First-principles data

monoclinic HfO$_{2}$ (P2$_{1}$/c, #14) was studied in SevenNet-l3i5 (machine-learned potential), where its mean atomic volume equals 11.7 Å^3/atom. When it is measured, the volume is 11.53 Å³/atom (diffraction).
Within PET-OMat-S (machine-learned potential), RuZnB$_{4}$ (Pmm2, #25) is found to have a mean atomic volume of 9.2 Å^3/atom.
Within PBEsol, Hf$_{8}$B$_{3}$NO$_{4}$ (R$\bar{3}$m, #166) is found to have a mean atomic volume of 12.3 Å^3/atom.
Within SevenNet-l3i5+D3(BJ) (machine-learned potential), chalcopyrite AgGaSe$_{2}$ is found to have a mean atomic volume of 24.8 Å^3/atom. As measured, AgGaSe2 (I-42d) has a volume of 24.42 Å³/atom (diffraction).
Within PET-OMAD-S+D3(BJ) (machine-learned potential), CaCdZn$_{2}$Br$_{8}$ (P$\bar{1}$, #2) is found to have a mean atomic volume of 25.6 Å^3/atom.
Au (Fm-3m) was studied in EAM (force field), where its mean atomic volume equals 17.9 Å^3/atom. As measured, it has a volume of 16.96 Å³/atom (diffraction).
Within PET-OMat-S (machine-learned potential), TiNbN2 (P4/mmm) is found to have a mean atomic volume of 10.4 Å^3/atom.
GeSi$_{3}$ (Pmc2$_{1}$, #26) was studied in r2SCAN, where its mean atomic volume equals 20.7 Å^3/atom.
Within PBEsol, B-type Sc$_{2}$O$_{3}$ (C2/m, #12) is found to have a mean atomic volume of 10.9 Å^3/atom. In experiments on Sc2O3 (Ia-3), the volume is 11.96 Å³/atom (diffraction).
LaOBiTe2 (P4/nmm) was studied in MACE-MPA-0 (machine-learned potential), where its mean atomic volume equals 29.6 Å^3/atom.
Pt$_{6}$Si$_{3}$Ge (C2/m, #12) was studied in MACE-MPA-0 (machine-learned potential), where its mean atomic volume equals 15.6 Å^3/atom.
Within r2SCAN, K$_{4}$MgNi$_{3}$F$_{12}$ (Im$\bar{3}$m, #229) (remark: not the ground state) is found to have a mean atomic volume of 12.8 Å^3/atom.
Within LDA, wurtzite ZnS (P6$_{3}$mc, #186) is found to have a mean atomic volume of 18.7 Å^3/atom. In the lab, it shows a volume of 19.81 Å³/atom (diffraction).
LaB$_{2}$O$_{4}$Cl (P$\bar{1}$, #2) was studied in PBEsol+D3, where its mean atomic volume equals 13.0 Å^3/atom. Experimentally, it has a volume of 13.53 Å³/atom (diffraction).
BiSb$_{3}$Se$_{2}$Te$_{4}$ (Cm, #8) was studied in PET-OMat-S+D3(BJ) (machine-learned potential), where its mean atomic volume equals 30.4 Å^3/atom.
Within PBE, YPbPSe (P4/mmm) is found to have a mean atomic volume of 26.0 Å^3/atom.